Computed values

According to DFT-r2SCAN, intermetallic Y<sub>6</sub>Ni<sub>23</sub> [#225] has a theoretical E<sub>g</sub> of 0.0 eV.
At the DFT-r2SCAN level, Ru<sub>6</sub>PdPt<sub>6</sub>Cu<sub>3</sub>Au<sub>5</sub> [#8] shows a theoretical E<sub>g</sub> of 0.0 eV.
According to HSEsol, Mg16Cd7Sb2Te23 [P1] has a ΔE<sub>f</sub> of -0.8 eV atom⁻¹.
Measurements on LaNi2P2 (I4/mmm) find a volume of 15.47 Å³/atom (diffraction). According to DFT-r2SCAN, LaNi2P2 [I4/mmm] has a volume of 16 Å³ per atom.
According to DFT-r2SCAN, the (20-21) surface of rhenium boride Re<sub>3</sub>B<sub>4</sub> [#194] has a workfunction of 4.8 eV.
At the DFT-r2SCAN level, K<sub>15</sub>MgSc<sub>2</sub>In<sub>13</sub>SnO<sub>32</sub> [#8] shows a net spin moment of 0.0 μ_B/atom.
According to DFT-r2SCAN, the strontium calcium hafnium oxide SrCa<sub>3</sub>Hf<sub>4</sub>O<sub>12</sub> [#161] has a rigidity modulus of 88 GPa and a modulus of elasticity of 223 GPa.
At the DFT-HSE06 level, MgSiP2 [Pna21] shows a N<sub>v</sub>*K* for holes (HSE06) of 1.5, a m<sub>h</sub>* in the lightest direction (HSE06) of 0.27 m_0, a largest principal hole effective mass (HSE06) of 1.89 m_0, a smallest HSE06 direct gap between the top two valence bands near the band edge of 0.14 eV, an assured valence-band Fermi surface complexity factor N<sub>v</sub>*K* from HSE06 of 1.5 and an assured m*<sub>DOS</sub>,h (HSE06) of 0.78 m_0.
At the DFT-HSE06 level, CaGe<sub>2</sub>O<sub>5</sub> [#61] shows a theoretical direct band gap of 4.34 eV.
At the DFT-r2SCAN level, Ag$_{2}$GdIr$_{2}$LiO$_{24}$S$_{6}$ [Cc] shows an incompressibility of 64 GPa.
According to r2SCAN+rVV10, Ca<sub>8</sub>Cd<sub>2</sub>As<sub>2</sub>S<sub>7</sub> [#166] has an incompressibility of 61 GPa.
At the r2SCAN+rVV10 level, the (001) surface of thallium tungstate (Tl<sub>2</sub>WO<sub>4</sub>) [#2] shows an ionisation energy of 6.5 eV.
At the DFT-r2SCAN level, a NbO-type rhenium mononitride(310) slab shows a surface energy of 2.0 J/m^2.
According to DFT-r2SCAN, dihafnium silicide (Hf<sub>2</sub>Si) [#140] has an incompressibility of 148 GPa.
According to DFT-HSE06, Y<sub>2</sub>AlSiO<sub>5</sub>N [#5] has a theoretical E<sub>g</sub> of 5.6 eV.
At the r2SCAN+rVV10 level, Ba<sub>4</sub>AgSc<sub>2</sub>O<sub>7</sub>Br<sub>2</sub> [#107] shows a rigidity modulus of 43 GPa and a modulus of elasticity of 107 GPa.
At the DFT-HSE06 level, the silver indium vanadium oxide AgInV<sub>2</sub>O<sub>7</sub> [#5] shows a theoretical E<sub>g</sub> of 3.4 eV.
According to r2SCAN+rVV10, Rb6SbTe5O11F7 [P-1] has a volume of 19 Å³ per atom.
According to DFT-HSE06, the indium aluminum oxide In<sub>3</sub>Al<sub>11</sub>O<sub>18</sub> [#155] has a theoretical direct band gap of 1.16 eV.
According to the study of doping limits (r2SCAN+rVV10, against HSE06's band edges), LiSiSe2 [P2/c] has a lowest Fermi level attainable by p-type doping, referenced to the VBM of 0.93 eV, an n-type doping limit below the CBM of 1.28 eV and a lower of the n-type and p-type doping limits of 0.93 eV.
When Ba3Si6O12N2 (P-3) is measured, the optical gap is 5.25 eV (powder, Tauc plot with exponent 1/2, diffuse reflectance). According to DFT-HSE06, Ba<sub>3</sub>Si<sub>6</sub>O<sub>12</sub>N<sub>2</sub> [#147] has a theoretical E<sub>g</sub> of 6.3 eV.
At the r2SCAN+rVV10 level, TlSb3(N3)12 [P1] shows a density of 3.28 g/cc and an E<sub>coh</sub> of 3.97 eV atom⁻¹.
At the DFT-r2SCAN level, CaY<sub>3</sub>CuAu<sub>3</sub>Si<sub>4</sub> [#63] shows a volume of 20 Å³ per atom.
According to DFT-r2SCAN, an intermetallic CaNiGa<sub>3</sub>(112) slab [#107] (non-spin-polarized) has a surface energy of 1.0 J/m^2.
At the a fit to the RPA's screening (on r2SCAN's bands) level, orthorhombic indium monosulfide shows an inverse screening length of 1.23 Å⁻¹.
According to r2SCAN+rVV10, the barium gallium telluride BaGa<sub>2</sub>Te<sub>4</sub> [#89] has a volume of 35 Å³ per atom.
According to DFT-HSE06, NiPtP4 [Pna21] has a theoretical E<sub>g</sub> of 0.8 eV.
According to r2SCAN+rVV10, the lithium lead zinc oxide Li<sub>2</sub>PbZn<sub>3</sub>O<sub>6</sub> [#157] has a rigidity modulus of 32 GPa and a modulus of elasticity of 88 GPa.
According to DFT-r2SCAN, Na<sub>2</sub>Lu<sub>4</sub>Si<sub>8</sub>PN<sub>17</sub> [#8] has a volume of 12 Å³ per atom.
According to DFT-r2SCAN, CaCrTeO<sub>6</sub> [#163] has a maximum magnetic moment on an individual atom of 1.64 μB, a saturation magnetic polarisation J<sub>s</sub> of 0.00 T and an E(lowest non-FM order) − E(FM) of -1 meV per magnetic atom.
According to DFT-r2SCAN, a D019 La<sub>3</sub>Al(11-20) slab has a workfunction of 2.6 eV.
According to DFT-r2SCAN, the titanium germanide TiGe [#225] has a volume of 17 Å³ per atom.